* Y3Ag2AuCu3In3 (Imm2): r²SCAN density of states N(E) averaged over approximately EF ± 0.4 eV 0.351 states/eV per atom, maximum zone-centre phonon frequency ω_max of the modelled cell 176.3 cm⁻¹, enthalpy of mixing ΔH_mix from the F-43m end members YAgCuIn and YAuCuIn -0.738 meV/atom
* BaInGeH (P3m1, no. 156): PBEsol bulk modulus B 44 GPa
* Hg4Zn2S3Se3 (P3m1, no. 156), under biaxial strain of -1.5% in the (0001) plane: r²SCAN ΔE vs. the undeformed cell 3.176 meV/atom, average in-plane stress (σxx + σyy)/2 (tensile > 0) -1.348 GPa
* Ca2MgO3 (Immm, no. 71), 1.5 GPa: HSE06 calculated E_gap 5.89 eV
* Ba2ZrPtO6 (Fm-3m, no. 225): r²SCAN lattice parameter a 8.211 Å, mass per unit volume 7.883 g/cm3, average nearest-neighbor distance 2.205 Å
* MgZr2Rh (P4mm, no. 99), 3 GPa: HISS (remark: without LO-TO splitting) highest phonon wavenumber at q = 0 (without LO–TO splitting) 305 cm⁻¹
* ZrGeO4 (I41/a), -1.5% biaxial strain in the (001) plane: HSE06 wavenumber of the lowest-lying optical phonon at the Brillouin zone centre (negative if imaginary) 169.0 cm⁻¹
* 2H-silicon carbide, +1.6% [1-100] uniaxial strain: PET-OMat-S (machine-learned potential) volume per atom 10.6 Å³/atom [experiment: unstrained SiC (P63mc): volume 10.34 Å³/atom (diffraction)]
* MgO2 (Pa-3), +1.5% uniaxial strain along [001]: PBEsol (remark: without LO-TO splitting) highest phonon wavenumber at q = 0 (without LO–TO splitting) 900 cm⁻¹
* SrAlF6 (Fm-3m, no. 225), under biaxial strain of +3.6% in the (001) plane: LDA density of states N(E) averaged over approximately EF ± 0.2 eV 1.731 states/eV per atom
* VFeBi (P63/mmc, no. 194): r²SCAN density of states N(E) averaged over approximately EF ± 0.2 eV 1.445 states/eV per atom
* ScAgZn2 (F-43m, no. 216): r²SCAN density of states N(E) averaged over approximately EF ± 0.2 eV 0.381 states/eV per atom, ⟨vF⟩ 6.289 10⁵ m/s, direction-averaged Drude plasma frequency 5.140 eV, product of resistivity and electron mean free path, averaged over directions 12.94 10⁻¹⁶ Ω m²
* Cs2ZnSiTe4 (I-42m, no. 121): ωB97X volume per atom 38.5 Å³/atom
* ScSnTe3 (P-31m, no. 162): PET-OMat-S+D3(BJ) (machine-learned potential) volume per atom 32.0 Å³/atom
* double perovskite barium magnesium tungstate (Fm-3m, no. 225): LDA ΔEf -3.13 eV atom⁻¹
* Hf3ZrCN3 (Pm-3m, no. 221), under biaxial strain of +0.8% in the (110) plane: PBEsol density of states N(E) averaged over approximately EF ± 0.2 eV 0.278 states/eV per atom, ΔE vs. the undeformed cell 2.626 meV/atom, average in-plane stress (σxx + σyy)/2 (tensile > 0) 4.419 GPa